formula & symmetry & system & theory & result & experiment \\
\hline
LiF & - & - & r2SCAN+SOC & V/N 7.9 A^3/atom & volume = 8.17 Å³/atom (diffraction) \\
NbP & P-6m2 & - & PET-MAD-S 1.6 (machine-learned potential) & V/N 16.0 A^3/atom & - \\
MnFePt2Ni4 & Pmmm & - & r²SCAN & V/N 12.4 A^3/atom & - \\
ordered MoSe0.5Te1.5 & P3m1 & +1.6% axial strain in the [0001] direction & rev-vdW-DF2 & mean ε_trans -0.101 % & - \\
TlSe-type KInS2 & - & lattice parameters set to TlInS2 values & r²SCAN & CBM effective mass 0.31 m_e & - \\
Y3InC & Pm-3m & -1.2% biaxial strain in the (110) plane & PET-OMat-S (machine-learned potential) & elastic strain energy 4.033 meV/atom; mean in-plane stress σ_∥ (positive = tensile) -2.285 GPa & - \\
TaNbO5 & I4mm & - & GGA-PBEsol & theoretical smallest direct gap 1.255 eV & - \\
face-centered cubic Ru & - & - & r²SCAN & V/N 13.6 A^3/atom & Ru (P63/mmc): volume = 13.57 Å³/atom (diffraction) \\
rutile SnO2 & P42/mnm & - & GGA-PBE & E_form -1.64 eV atom⁻¹ & formation enthalpy = -580.7 kJ/mol (tetragonal, 298 K) \\
TaNbMo4P6 & Cm & - & PET-OMAD-S (machine-learned potential) & E_form -0.85 eV atom⁻¹ & - \\
CuPt-type In0.5Ga0.5P & - & -2% equibiaxial strain in (0001) & PET-OMAD-S (machine-learned potential) & minimum optical phonon frequency ω_min at the Γ point (imaginary modes negative) 53.28 cm^-1 & - \\
NaCl-type LaN & - & - & MS2 & V/N 18.4 A^3/atom & volume = 18.30 Å³/atom (diffraction) \\